Compound; Symmetry; Case; Theory; Remark; Result; observed
Y8Ge5S; I-4; As(Ge) center (site 2 of 2), on 1 of 10 sublattice sites; HSE06 hybrid DFT; doubtful: the cells may differ in a second way, such as a distortion that only some of them made, so their differences needn't come from the stated change; density of states within about 0.4 eV of the Fermi level 0.597 states/eV per atom; -
intermetallic YScCu; P4/nmm; -; DFT-LDA; -; density of states within about 0.2 eV of the Fermi level 1.257 states/eV per atom; -
RhCo4Al5; P4/mmm; Ir substituting for Rh, 1 in 4; r2SCAN meta-GGA; doubtful; "lattice constant a 2.878 Å; lattice constant c 14.20 Å; mean distance from the doped site to its 14 nearest neighbours 2.701 Å; change in volume per atom 0.798 %"; -
LaSeCl; Pnma; (100) face, 15.0 Å thick layer; HSE06 hybrid DFT; -; "mean distance to the nearest neighbour 2.967 Å; distance between the film's outermost nuclei 14.16 Å; shortest distance between two atoms 2.846 Å"; -
Cd2GeSe4; I-42m; (101) surface, 5.2 Å film; HSE06 hybrid DFT; -; electron affinity 3.57 eV; -
wurtzite GaP; P63mc; Se substituting for Ga, 6.25% Se; r2SCAN meta-GGA; -; "calculated widest gap near the Fermi level 0.545 eV; calculated gap between filled and empty levels 0.330 eV"; GaP (P63mc): band gap 2.19 eV (nanostructure, film, 10 K, photoluminescence excitation)
In5P2As3; C2; N substituting for P, 1 in 6; BLYP+D3(BJ); -; calculated gap between filled and empty levels 0.000 eV; -
InB4PSb4; I-4; -; HSE06 hybrid DFT; -; "calculated widest gap near the Fermi level 1.275 eV; calculated gap between filled and empty levels 1.275 eV"; -